LaY2Ni6 (P6/mmm, No. 191)
functional: r²SCAN
electrons per atom (filled shells, Ni 3d): 8.9
band centre from the Fermi level (filled shells, Ni 3d): -2.07 eV

Y2Ga3Al3 (R-3m, No. 166)
functional: r²SCAN
states at the Fermi level per eV per atom of its element (Y 4d): 0.39
states at the Fermi level per eV per atom of its element (Ga 4s): 0.089
states at the Fermi level per eV per atom of its element (Ga 4p): 0.20
states at the Fermi level per eV per atom of its element (Al 3p): 0.19

AgVF5 (C2/c)
functional: r²SCAN+U
gap slope with pressure: 78.8 meV/GPa
calculated gap slope with log volume: -1.17 eV
calculated least direct gap slope with log volume: -1.32 eV
log moment slope with log volume: -0.13
hydrostatic bulk modulus: 14.8 GPa

YRh3Cu2 (P6/mmm, No. 191)
functional: r²SCAN
nearest neighbours (Rh–Cu): 2.52 Å
nearest neighbours (Y–Cu): 3.01 Å

PaPuP2 (R-3m, No. 166)
functional: r²SCAN
states at Fermi level with spin-orbit coupling: 0.84 per eV per atom

Pt4CuZn5 (P4/mmm)
functional: r²SCAN
absorption of a small sphere in water (400 to 700 nm): 23 μm²/μm³
absorption of a small sphere in water (700 to 1350 nm): 4.5 μm²/μm³

Zr3PtAl3 (Cmcm, No. 63)
functional: r²SCAN
states at the Fermi level per eV per atom of its element (Zr 4d): 0.88
states at the Fermi level per eV per atom of its element (Pt 5d): 0.26
states at the Fermi level per eV per atom of its element (Al 3p): 0.19

WTeBr9 (P2_1/m, No. 11)
functional: r²SCAN+U+rVV10
mean electron effective mass: 4.30 electron masses

Ni5Pt6 (P2/m, No. 10)
functional: r²SCAN
plasma frequency: 5.42 eV
rms Fermi velocity: 4.21 ×10⁵ m/s
resistivity times mean free path: 8.83 ×10⁻¹⁶ Ω m²
lowest plasma frequency: 4.46 eV
highest plasma frequency: 5.88 eV
resistivity times mean free path along best axis: 7.34 ×10⁻¹⁶ Ω m²

hedyphane (Ca2Pb3(AsO4)3Cl)
functional: r²SCAN
volume: 15.3 Å³ per atom
experiment: volume = 15.23 Å³/atom (diffraction)

Ca4BiNTe (Cmcm, No. 63)
functional: r²SCAN+rVV10 shifted to the HSE06 gap
calculated onset above band gap: 0.43 eV
onset of direct absorption at 10 per μm: 2.57 eV
direct absorption at 589 nm: 3.5 per μm
efficiency of an ideal solar cell 0.5 μm thick by direct absorption: 19.4 %

Ba2Ag4Sb3As (P-4m2, No. 115)
functional: r²SCAN+rVV10
electrons per atom (filled shells, Sb 5p): 4.2
band centre from the Fermi level (filled shells, Sb 5p): -2.53 eV
electrons per atom (filled shells, As 4s): 1.9
band centre from the Fermi level (filled shells, As 4s): -10.62 eV
electrons per atom (filled shells, As 4p): 4.0
band centre from the Fermi level (filled shells, As 4p): -2.76 eV

FeMoO4 (P21/c)
functional: HSE06
sizes of the largest moments within atomic spheres (Fe): 3.42 μB

LaPS (Pnma, No. 62)
functional: r²SCAN with spin–orbit coupling
valence spin splitting: 0.00 meV
valence spin splitting coefficient α: 0.00 eV Å
conduction spin splitting: 0.00 meV
conduction spin splitting coefficient α: 0.00 eV Å

Pt2NiGa (P4/mmm, No. 123)
functional: r²SCAN
net magnetic moment: 0.22 μB per atom

TbAsSe (Pnma, No. 62)
functional: r²SCAN
mean Bader charge (Tb): 1.80 e
mean Bader charge (As): -0.56 e
mean Bader charge (Se): -1.24 e

TlSc(CO3)2 (C2/c)
functional: r²SCAN shifted to the HSE06 gap
refractive index at 589 nm (at 30° from c): 1.76
refractive index at 589 nm (along b): 1.89
refractive index at 589 nm (at 47° from a): 1.91

ScMn2Si2 (I4/mmm)
functional: r²SCAN
interband ε2 (3 eV): 12
interband ε2 (5 eV): 8.9

Y2AgSn3 (Fmmm, No. 69)
functional: r²SCAN
mean Bader basin volume (Y): 17.9 Å³
mean Bader basin volume (Ag): 23.9 Å³
mean Bader basin volume (Sn): 29.8 Å³

ZrTi2B6 (P6/mmm, No. 191)
functional: r²SCAN
mean interband ε2 from 800 to 2500 nm: 35

corundum-type Ga2O3
functional: r²SCAN
mean Bader basin volume (Ga): 7.1 Å³
mean Bader basin volume (O): 11.3 Å³

Ru5ZnAl6 (Immm)
functional: r²SCAN
colour CIELAB (L*): 76
colour CIELAB (a*): -1
colour CIELAB (b*): 6
colour CIELAB (C*): 6

Mn2Fe5AlB2 (P4/mbm, No. 127)
functional: r²SCAN
mean Bader basin volume (Mn): 10.6 Å³
mean Bader basin volume (Fe): 12.3 Å³
mean Bader basin volume (Al): 5.6 Å³
mean Bader basin volume (B): 7.9 Å³

C15H11Cl2NO2 (P-1, No. 2)
functional: r²SCAN+rVV10
hole mass (along a): 1.1 m_e
hole mass (at 10° from [1−1−1]): 15 m_e